{"compound": "MgAg2In", "space_group": "Fm-3m", "method": "MS-B86bl", "density of electronic states g(E) within roughly 0.2 eV on either side of the Fermi level [states/eV per atom]": 0.204, "average Fermi velocity [10⁵ m/s]": 14.23}
{"compound": "tetragonal SrHfO3", "experimental value": "SrHfO3 (Pnma): formation enthalpy -1784 kJ/mol (298 K, Kubaschewski's thermochemical tables)", "method": "HSE06", "formation energy from the elements [eV/atom]": -3.55}
{"compound": "HfTaSnS6", "space_group": "P3m1", "system": "neutral S vacancy (site 5 of 6), simulation box of 36 atoms", "method": "HSE06+D3(BJ)", "density of electronic states g(E) within roughly 0.4 eV on either side of the Fermi level [states/eV per atom]": 0.095}
{"compound": "LaAuO(101) surface", "space_group": "P4/nmm", "system": "14.1 Å slab", "method": "HSE12s", "E_vac − E_CBM [eV]": 3.45}
{"compound": "kieserite-type H2MnSeO5", "system": "neutral Mn vacancy, simulation box of 36 atoms", "method": "DD-RSH-CAM", "remark": "not the ground state", "theoretical energy separation between the highest filled and lowest empty states [eV]": 4.659, "total spin magnetic moment of the cell [μ_B]": 13, "largest single-site spin moment (m_max) [μ_B]": 4.502}
{"compound": "8H-ZnS", "system": "Ru on the Zn site (site 2 of 4), 1 out of 24", "experimental value": "undoped ZnS (8H, P63mc): band gap 3.83 eV", "method": "HSE06", "remark": "doubtful", "theoretical maximum gap around the Fermi energy [eV]": 0.769}
{"compound": "MgGa2(0001) surface", "space_group": "P63/mmc", "system": "3.4 Å slab", "method": "optB88-vdW", "remark": "doubtful: it includes the strain energy of another functional's geometry", "specific surface energy [J/m^2]": 1.31}
{"compound": "TaSe2H", "space_group": "R3m", "system": "freestanding sheet, layer count 1", "method": "HSE06+D3", "theoretical E_gap [eV]": 3.26}
{"compound": "ordered Sn0.2Si0.8", "space_group": "C2/c", "system": "Bi on the Si site (site 2 of 4), 1 out of 24", "method": "LDA", "remark": "doubtful: it includes the strain energy of another functional's geometry", "substitution energy E_sub [eV]": 1.01}
{"compound": "Cd6S4SeTe", "space_group": "P1", "system": "Al on the Cd site (next to 2 S, 1 Se and 1 Te), 1 out of 12", "method": "mBEEF", "remark": "doubtful: it includes the strain energy of another functional's geometry", "substitution energy E_sub [eV]": 0.41}
{"compound": "Sc3Ta2NbC6", "space_group": "C2/m", "method": "r2SCAN", "formation energy from the elements [eV/atom]": -0.87}
{"compound": "HgZn3Te4", "space_group": "Pmn21", "system": "Bi substituting for Hg, 1 in 4", "method": "LDA", "remark": "doubtful: it includes the strain energy of another functional's geometry", "substitution energy E_sub [eV]": 1.61}
{"compound": "InSn3Te4", "space_group": "P4/mmm", "system": "Ga substituting for Sn (site 1 of 2), 1 in 12", "method": "HSE06", "remark": "doubtful", "substitution energy E_sub [eV]": 0.09}
{"compound": "marcasite FeS2", "experimental value": "volume 13.61 Å³/atom (diffraction)", "method": "PBEsol", "mean atomic volume [Å³/atom]": 13.0}
{"compound": "YAuAgIn", "space_group": "Imm2", "method": "WC", "density of electronic states g(E) within roughly 0.4 eV on either side of the Fermi level [states/eV per atom]": 0.367}
{"compound": "CaMg4Au2", "space_group": "P42/mnm", "system": "neutral Mg vacancy, simulation box of 28 atoms", "method": "MS1", "density of electronic states g(E) within roughly 0.4 eV on either side of the Fermi level [states/eV per atom]": 0.401}
{"compound": "GdSI", "system": "Cl on the S site in a sheet, 1 out of 12", "method": "HISS", "theoretical maximum gap around the Fermi energy [eV]": 3.707, "total spin magnetic moment of the cell [μ_B]": 85, "largest single-site spin moment (m_max) [μ_B]": 7.061}
{"compound": "HfTa2N(100) surface", "space_group": "P4/nmm", "system": "6.5 Å slab", "method": "HSE06", "theoretical E_gap [eV]": 0.00}
{"compound": "ZnGa4Al5", "space_group": "P2/m", "method": "PBEsol", "unit-cell parameter a [Å]": 2.888, "b lattice parameter [Å]": 2.887, "unit cell dimension c [Å]": 19.67, "ρ [g/cm³]": 4.854, "average nearest-neighbor distance [Å]": 2.817, "conventional unit cell angle β [degrees]": 90.31}
{"compound": "Si", "space_group": "Ia-3", "system": "substitutional Ag, 1 out of 64", "method": "r²SCAN+rVV10", "remark": "doubtful", "substitution energy E_sub [eV]": 1.60}
{"compound": "CaRuPtSi2", "space_group": "I-4m2", "system": "neutral Ca self-interstitial, simulation box of 25 atoms", "method": "optB86b-vdW", "density of electronic states g(E) within roughly 0.4 eV on either side of the Fermi level [states/eV per atom]": 0.352}
{"compound": "ordered Sn0.5Ge0.5SSe", "space_group": "P1", "method": "HSE06+D3", "unit-cell parameter a [Å]": 3.611, "b lattice parameter [Å]": 6.268, "unit cell dimension c [Å]": 7.144, "ρ [g/cm³]": 4.907, "average nearest-neighbor distance [Å]": 2.493, "mean nearest-neighbour (NN) distance of germanium for a coordination number of 6 [Å]": 2.497}
{"compound": "Pt4Pd5Zn4", "system": "(110) film, about 14 Å thick (on the ordered crystal's own axes), with Ir for the outermost Pt", "method": "HISS", "remark": "doubtful", "electron work function [eV]": 4.73}
{"compound": "La2YRhPd2Sn3", "space_group": "Amm2", "method": "r²SCAN+SOC", "remark": "doubtful: it includes the strain energy of another functional's geometry", "formation energy from the elements [eV/atom]": -0.99}